Formula, Space group, Functional, Remark, Result, lab value
sulvanite-type copper tantalum sulfide, #215, DFT-PBE, without LO-TO splitting, maximum zone-center phonon frequency (no LO-TO splitting) 409 cm^-1, "Cu3TaS4 (P-43m): highest zone-centre phonon = 413 cm⁻¹ (nanostructure, Raman)"
SnVAs2Cl2, #10, rVV10, -, formation energy -0.54 eV atom⁻¹, -
Al2NBr, #187, rVV10, -, mean atomic volume 20.8 Å^3/atom, -
RuMn3O8, Pm, MACE-MPA-0 (machine-learned potential), not the ground state, mean atomic volume 11.3 Å^3/atom, -